First-principles data

Q: What does r2SCAN+rVV10 give for CsRbBr2 (P4/mmm)?
A: The total magnetic moment per atom is 0.00 μB/atom.

Task: estimate the DFT-r2SCAN result for Cs2SbCl6 (P4/mmm, #123).
Answer: volumetric mass density 3.43 g/cm^3, energy relative to competing phases -19 meV atom⁻¹, E_coh per atom 2.92 eV/atom and density of states at the Fermi level 0.32 per eV per atom

Q: What does r2SCAN+rVV10 give for K2PbCl6 (Fm-3m)?
A: The average volume per atom is 27.9 A^3/atom.

Q: What does r2SCAN+U give for BaMoF5 (C2/c, #15)?
A: The total magnetic moment per atom is 0.00 μB/atom.

Task: estimate the DFT-r2SCAN result for K5Na2O2F3 (I4/mmm).
Answer: volumetric mass density 2.54 g/cm^3 and E_coh per atom 3.29 eV/atom

Task: estimate the DFT-HSE06 result for arsenopyrite-type RuSbTe.
Answer: computed Eg (direct) 1.27 eV
Experiment gives it a band gap of 0.5 eV.

Q: What does r2SCAN+U give for Ca2Ni5O12 (P-1)?
A: The ΔHf is -1.31 eV/atom.

Task: estimate the r2SCAN+U result for LiFePdF6 (P-421m).
Answer: maximum altermagnetic spin splitting 0.28 eV, average AM spin splitting 0.072 eV and energy by which the lowest altermagnetic ordering is favored over its best non-AM competitor 6.5 meV per magnetic atom

Task: estimate the r2SCAN+rVV10 result for AgRuF7 (P21, #4).
Answer: largest atom-resolved magnetic moment 1.54 Bohr magnetons, spontaneous magnetization 0.00 T and magnetic energy difference ΔE = E_other − EFM (lowest-energy other order) -47 meV per magnetic atom

Task: estimate the r2SCAN+rVV10 result for La(CN2)I (P21/m, #11).
Answer: ΔHf -1.17 eV/atom

Task: estimate the DFT-r2SCAN result for Ac2Ti3Si2O13 (Pm, #6).
Answer: average volume per atom 12.4 A^3/atom

Q: What does r2SCAN+U+rVV10 give for LuFe2O4 (P2/m, #10)?
A: The computed band gap is 0.96 eV.
As measured, LuFe2O4 (R-3m) has a band gap of 0.5 eV (optical spectroscopy).

Q: What does DFT-r2SCAN give for Pt2Sn3Bi3 (R-3, #148)?
A: The B0 is 78 GPa.

Task: estimate the DFT-HSE06 result for LiMg2OsH5 (I4mm).
Answer: computed band gap 2.14 eV

Q: What does DFT-r2SCAN give for LaPt3Be2 (P6/mmm, #191)?
A: The frequency of the softest optical mode at the Brillouin-zone center is 73 cm-1 and the highest zone-centre vibrational wavenumber excluding the longitudinal-optical (LO) shift is 538 cm-1.

Task: estimate the DFT-r2SCAN result for K3SbO4 (P2/c).
Answer: average volume per atom 16.2 A^3/atom

Q: What does DFT-r2SCAN give for tetragonal LaOCl (P4/nmm)?
A: The volumetric mass density is 5.38 g/cm^3, the energy relative to competing phases is -206 meV atom⁻¹ and the E_coh per atom is 6.19 eV/atom.
Experimentally, it has a density of 5.41 g/cm³ (PbFCl type, X-ray density from lattice constants, X-ray diffraction).

Q: What does r2SCAN0 give for ordered Rb0.2Li0.8F (I-4, #82)?
A: The computed Eg (direct) is 10.38 eV, the volumetric mass density is 2.95 g/cm^3 and the energy relative to competing phases is 90 meV atom⁻¹.

Task: estimate the r2SCAN+rVV10 result for KNd(SO4)2 (P-1, #2).
Answer: shear modulus G 30 GPa and elastic modulus 77 GPa

Task: estimate the DFT-HSE06 result for IrPS (P213, #198).
Answer: computed Eg (direct) 3.18 eV

Task: estimate the DFT-r2SCAN result for Li4YbAs2 (R-3m, #166).
Answer: average volume per atom 17.5 A^3/atom

Q: What does DFT-r2SCAN give for defect chalcopyrite manganese gallium sulfide?
A: The volumetric mass density is 3.50 g/cm^3, the energy relative to competing phases is -17 meV atom⁻¹ and the E_coh per atom is 3.88 eV/atom.
As measured, MnGa2S4 (α, C2/c) has a density of 3.6 g/cm³ (X-ray density).

Task: estimate the r2SCAN+rVV10 result for Cu2Cd3Se4 (P-42m, #111).
Answer: total magnetic moment per atom 0.00 μB/atom

Task: estimate the DFT-r2SCAN result for Mn5NiRhPd (Immm).
Answer: total magnetic moment per atom 1.72 μB/atom